| compound | space group | case | method | remark | volume [Å³ per atom] | measured |
|---|---|---|---|---|---|---|
| MgBi2O6 | #136 | +0.5% biaxial strain in the (001) plane | r2SCAN+SOC | - | 12.8 | - |
| NaGaGe | #194 | - | r2SCAN | - | 23.3 | - |
| Ga2Al2N3Sb | Cmm2 | - | PET-OMat-S (machine-learned potential) | - | 14.9 | - |
| HfSnPtSe6 | P312 | - | BEEF-vdW | - | 28.1 | - |
| Nb8TaW3 | #12 | - | PBEsol | - | 17.0 | - |
| V2Mn | #139 | -1% biaxial strain in the (110) plane | PET-OMat-S (machine-learned potential) | - | 12.2 | - |
| W3Nb | #40 | - | PBEsol | - | 16.4 | - |
| Ga4SiO8 | #12 | - | MACE-MPA-0 (machine-learned potential) | - | 10.9 | - |
| FrGe2F5 | #139 | - | r2SCAN+SOC | - | 17.2 | - |
| BiSO | I4/mmm | - | PBEsol | - | 18.5 | - |
| AlB2-type BaGa2 | - | - | r2SCAN | - | 28.9 | - |
| Sn2S3Te | P-3m1 | - | rVV10 | - | 26.2 | - |
| KAlSi | P-6m2 | - | PBEsol+D3(BJ) | - | 26.6 | - |
| Nb2Ru | #164 | at 6 GPa | r2SCAN+D3(BJ) | - | 15.7 | - |
| CoMg | #221 | - | LDA | - | 12.9 | CoMg (Fd-3m): volume = 15.57 Å³/atom (diffraction) |
| ScFeGa5 | #123 | - | PET-OMat-S (machine-learned potential) | - | 16.4 | - |
| MgHgSe2 | I-42d | +2% uniaxial strain along [001] | r2SCAN | - | 27.9 | - |
| Ni3In | Pm-3m | +2.4% uniaxial strain along [001] | HSE06 | - | 13.0 | - |
| NbRh | #11 | - | PBEsol | - | 15.5 | NbRh (P4/mmm): volume = 15.38 Å³/atom (diffraction) |
| mercury(II) telluride (HgTe) | #216 | at 6 GPa | BLYP | - | 34.3 | HgTe (F-43m) at ambient pressure: volume = 33.85 Å³/atom (diffraction) |
| Mg2MnRuAl2 | #65 | - | HSE06 | doubtful | 19.3 | - |
| In4NAs3 | #160 | - | TM | - | 24.7 | - |
| InGaTe2S | Cm | - | rVV10 | - | 30.0 | - |
| NbV2Zn3 | #12 | - | PET-OMAD-S (machine-learned potential) | - | 13.9 | - |
| Mg4PdAg2 | #166 | - | PBEsol | - | 18.8 | - |
| ordered Hf0.5Zr0.5STe | #164 | - | vdW-DF | - | 28.8 | - |
| Y2PtCu | #38 | - | PET-OMAD-S (machine-learned potential) | - | 21.2 | - |
| scandium sesquiselenide (Sc2Se3) | #62 | +1.5% biaxial strain in the (001) plane | HSE06 | - | 21.4 | - |
| Cs3SeO4H | #215 | - | mBEEF | - | 26.4 | - |
| TiW2Al2 | #127 | - | MACE-MPA-0 (machine-learned potential) | - | 15.3 | - |
| Hf3Au | #223 | - | r2SCAN+rVV10 | - | 19.9 | - |
| Ba4Y3LuO10 | #8 | -2% biaxial strain in the (010) plane | PBEsol | - | 17.6 | - |